Computed values

We ran r²SCAN+rVV10 on W4MoCrZn6Al12 (space group Pm) and found that its shear modulus is 117 GPa and its Young's modulus is 283 GPa.

Measurements on GdBO3 (C2/c) find a saturation moment per atom of 1.32 μB (powder, 2 K, magnetisation saturated in 9 T). When GdBO3 (gadolinium borate) (space group C2/c, no. 15) is calculated with r²SCAN (remark: the magnetic order is undecided), the magnetic moment is 0.00 μB/atom.

When Pd2RhSbTe2 (space group Pnma, no. 62) is calculated with r²SCAN, the magnetic moment is 0.00 μB/atom.

We ran r²SCAN+rVV10 on BeCrO4 (space group I-4) and found that its magnetic moment is 0.00 μB/atom.

We ran r²SCAN+rVV10 on CdZn4Te5 (space group P3m1) and found that its theoretical band gap is 1.42 eV.

We ran r²SCAN on KHf2ZrC2O2 (space group R-3m, no. 166) and found that its formation energy is -1.95 eV/atom.

We ran r²SCAN on ordered Mn2In0.5Al2.5 (space group P4/nmm, no. 129) and found that its formation energy is -0.21 eV/atom.

When Na3Sb3O6(AsO4)2 (space group P21/c, no. 14) is calculated with HSE06, the theoretical band gap is 3.62 eV.

We ran the study of adsorption in HSE06+D4 (starting from r²SCAN's structures) on a (001) slab of W3Al2Si4 (space group C2, no. 5) and found that its adsorption energy of H by HSE06+D4 is -0.76 eV, its adsorption energy of N by HSE06+D4 is -1.56 eV and its adsorption energy of H less that of N by HSE06+D4 is 0.80 eV.

When BaCrF6 (space group R-3m) is calculated with HSE06, the formation energy is -3.24 eV/atom.

When the (001) surface of Ra2PO2N2H (space group Pnma) is calculated with band alignment in G0W0 (on r²SCAN's bands), the ionisation energy by G0W0 is 4.02 eV and the electron affinity by G0W0 is -1.07 eV.

When a neutral O vacancy in Tb2Ge2O7 (space group C2/m) is calculated with r²SCAN (remark: 4f moments left out), the change of the net moment by a vacancy is 0.00 μB.

Experimentally, MgSeO3 (phase not stated) has a formation enthalpy of -900.34 kJ/mol (298.15 K, solution calorimetry). When MgSeO3 (magnesium selenite) (space group C2/c, no. 15) is calculated with r²SCAN, the formation energy is -1.79 eV/atom.

We ran r²SCAN on LuBi(BO3)2 (space group R-3, no. 148) and found that its volume is 12.2 Å³/atom.

We ran r²SCAN on the (10-14) surface of Sc2GeSe (space group R-3m) (slab: large) and found that its adsorption energy of O by r2SCAN is -0.87 eV.

We ran r²SCAN on a (321) slab of La7ThTa7SiO32 (space group P1, no. 1) and found that its surface energy is 1.08 J/m2.

When La12BiMg3Al5Se27 (space group P1) is calculated with r²SCAN, the shear modulus is 25 GPa and the Young's modulus is 65 GPa.

When Tm2YSiO5N (space group Cmc21, no. 36) is calculated with DD-RSH-CAM (remark: 4f levels left out), the theoretical band gap is 6.11 eV.

We ran r²SCAN+rVV10 on BiInTeO6 (space group P312, no. 149) and found that its magnetic moment is 0.00 μB/atom.

We ran r²SCAN on a (100) slab of La2Cu2Ti3O10 (space group Cmce, no. 64) and found that its ionization potential is 5.34 eV.

When TaVO5 (space group Pnma, no. 62) is calculated with r²SCAN+U, the density is 4.50 g/cm³ and the energy above competing phases is -36 meV/atom.

We ran r²SCAN+rVV10 on ordered Sr0.25Ca0.75Se (space group P63mc, no. 186) and found that its density is 4.02 g/cm³, its energy above competing phases is 31 meV/atom and its cohesive energy is 4.74 eV/atom.

We ran r²SCAN on Hf5Be2C4 (space group P63/mmc, no. 194) and found that its density is 11.52 g/cm³, its energy above competing phases is 71 meV/atom, its cohesive energy is 7.16 eV/atom and its states at Fermi level is 0.22 per eV per atom.

When Hg2ZnTe3 (space group Cc, no. 9) is calculated with r²SCAN+rVV10, the formation energy is -0.28 eV/atom.